compound	space group	system	method	result	experiment
HfPtGe	Pnma	-	r2SCAN	unit-cell parameter a 6.625 angstrom; cell length b 3.955 angstrom; cell length c 7.659 angstrom	a = 6.607, b = 3.954, c = 7.625 Å (powder XRD, on the paper's own axes)
Pt₄S₁₀Ti	#164	-	HSE06+D3(BJ)	calculated largest spacing between adjacent energy levels near the Fermi level 0.594 eV; calculated HOMO-LUMO gap 0.594 eV	-
scandium vanadate	#13	-	r2SCAN	electron effective mass m* 3.38 m_e	-
Cu₂NiPt	#99	-	PBEsol+DMFT	calculated energy gap 0.0 eV	-
SrV2O5	P21/m	Y substituting for Sr, 1 in 4	r2SCAN	calculated largest spacing between adjacent energy levels near the Fermi level 0.795 eV; calculated HOMO-LUMO gap 0.000 eV	-
Cu2HgSnTe4	I-42m	Pd substituting for Cu, 1 in 8	r2SCAN	unit-cell parameter a 6.267 angstrom; cell length c 12.45 angstrom; average nearest-neighbor distance at the 4-coordinate dopant site 2.632 angstrom; relative change in volume per atom 0.414 %	-
BiInS₃	#62	-	PBEsol	electron effective mass m* 0.35 m_e	-
Fe₃PdPt₂(101) surface	#123	10.4 Å thin film	r2SCAN	net spin moment 1.8 Bohr magnetons per atom	-